First-principles data

According to PBE, a (10-11) slab of rhombohedral RuIr (R-3m, #166) (4.7 Å thick film) has a work function Φ of 5.15 eV. At the PBE level, the (001) surface of rock-salt NbC (Fm-3m) (17.9 Å film) shows a work function Φ of 3.67 eV. Experimentally, NbC (Fm-3m) has a work function of 3.8 eV. At the PBEsol level, the (11-20) surface of Ta2W2CN3 (P3m1) (7.3 Å film) shows a work function Φ of 4.65 eV. According to PBE, the (100) surface of Ni2InSb (Pmn21) (5.7 Å film) has a work function Φ of 4.46 eV. At the HSEsol level, a (11-20) slab of hexagonal MnTe (P63/mmc, #194) (6.2 Å thick film) (remark: not the ground state; doubtful: this k-mesh is coarse for a metal) shows a work function Φ of 4.64 eV. In experiments on MnTe (P63mc), the work function is 4.2 eV (film, UPS). At the PBEsol level, the (100) surface of TiTa (Cmmm) (4.9 Å film) shows a work function Φ of 3.69 eV. According to PBE+D3(BJ), a sheet of rhombohedral BVCGe (R3m, #160) (layer count 2) (remark: doubtful) has a work function Φ of 6.15 eV. At the PBE level, the (001) surface of Sn (Cmce) (9.7 Å film) shows a work function Φ of 3.99 eV. As measured, Sn (phase not stated) has a work function of 4.4 eV (value at 0 K). At the PBE level, a (0 1 0) slab of monoclinic TaWC2 (C2/m, #12) (4.7 Å thick film) shows a work function Φ of 4.60 eV. According to PBEsol, a (10-10) slab of delta′-NbN (7.7 Å thick film) has a work function Φ of 3.67 eV. When NbN (phase not stated) is measured, the work function is 3.92 eV. At the r²SCAN level, a (1 1 0) slab of orthorhombic MnCoB4 (Pmm2, #25) (7.1 Å thick film) shows a work function Φ of 5.19 eV. According to PBE, a (1 0 0) slab of tetragonal LaGeSn (I-4m2, #119) (8.7 Å thick film) has a work function Φ of 3.07 eV. At the PBEsol level, the (010) surface of HfTaNbC3 (Imm2) (11.2 Å film) shows a work function Φ of 3.50 eV. According to RPBE+D3, the (11-20) surface of trigonal BaSi2 (P-3m1) (4.0 Å film) has a work function Φ of 3.20 eV. According to r²SCAN, the (100) surface of Co2Si (Pnma) (7.2 Å film) (remark: doubtful) has a work function Φ of 4.37 eV. According to LDA, a (1 1 0) slab of Heusler TiFe2Sn (6.3 Å thick film) (remark: doubtful) has a work function Φ of 4.71 eV. According to LDA, a (1 1 0) slab of monoclinic TiW6 (C2/m, #12) (4.3 Å thick film) has a work function Φ of 4.31 eV. At the PBE level, the (100) surface of BaAl4 (I4/mmm) (18.1 Å film) shows a work function Φ of 3.44 eV. According to PBE, the (11-20) surface of Pt2CdSn (P-6m2) (6.2 Å film) has a work function Φ of 4.52 eV. According to PBEsol, a (110) film of NiAl (thickness of about 14 Å, with substitution of the outermost Al by Pt) has a work function Φ of 5.29 eV. According to PBE, a (1 1 0) slab of beta-LiPb (Pm-3m, #221) (12.4 Å thick film) has a work function Φ of 3.69 eV. At the LDA level, a sheet of 2H-TaS2 (P63/mmc, #194) (layer number N = 1) shows a work function Φ of 6.17 eV. As measured, TaS2 (P63/mmc) has a work function of 5.6 eV. According to PBE, the (111) surface of Pd (Fm-3m) (13.4 Å film) has a work function Φ of 5.25 eV. Experiment gives it a work function of 5.55 eV ((111) face). At the r²SCAN level, a (1 1 0) slab of tetragonal Al2MnCu (P4/mmm, #123) (4.0 Å thick film) shows a work function Φ of 4.41 eV.